First-principles data

compound; space group; case; theory; computed band gap [eV]; measured
cubic Ce1 Mg1; Pm-3m, #221; +0.8% [001] uniaxial strain; PBEsol; 0.00; unstrained Ce1 Mg1 (CsCl type, Pm-3m): band gap 0 eV (a metal, no gap)
monoclinic Fe1 S1 Te1; P21/c, #14; +1% [010] uniaxial strain; PBEsol; 0.00; -
Zn5Al3; F222; -; LDA; 0.00; -
Tl-2201 (Tl-2201); I4/mmm, #139; -1% [001] uniaxial strain; PBEsol; 0.00; -
trigonal Ga3 In1 S1 Se3; P3m1, #156; (0001) in-plane biaxial strain of +0.8%; HSE06@PBE; 1.22; -
rhombohedral Hf3 N8 Si3; R-3m, #166; -; PBEsol; 0.00; -
trigonal Al2 C4 Mo3 Ti3; P3m1, #156; (10-10) in-plane biaxial strain of +2%; PBE; 0.00; -
orthorhombic Mo1 Se4 W1; Pmma, #51; ε_biax = +1% in the (001) plane, all other strains zero; HSE06@PBE; 1.26; Mo0.5W0.5Se2 (monolayer, P63/mmc): optical gap 1.63 eV (monolayer, 12 K, photoluminescence)
trigonal O9 Ru1 Sr3 Ti1 Zr1; P3m1, #156; uniaxial ε_[0001] = -2.4%, ε_⊥ = 0; r2SCAN; 0.00; -
orthorhombic Ca3 Si8 Sr1; C222, #21; -2.4% [010] uniaxial strain; PBE+D3(BJ); 0.00; -
tetragonal GdOBr (gadolinium oxybromide); P4/nmm, #129; (001) in-plane biaxial strain of -1%; HSE06; 5.49; -
tetragonal C1 Ge1 Sn2; P-4m2, #115; -; PBE+D3; 0.00; -
orthorhombic Ge1 Si1; Pmm2, #25; -; HSE06; 1.17; Si0.5Ge0.5 (alloy, amorphous): optical gap 1.45 eV (film, hydrogenated a-Si,Ge:H, about 50 at.% Ge, glow discharge, Tauc plot)
zinc blende ZnO; -; -; HSE06@PBE; 2.44; band gap 3.27 eV (zinc blende)
orthorhombic Ag5 Cu1 Sn2; Pmm2, #25; +1.2% [100] uniaxial strain; PBE; 0.00; -
GeSi5; I-4m2; -1.5% biaxial strain in the (110) plane; PBEsol; 0.26; -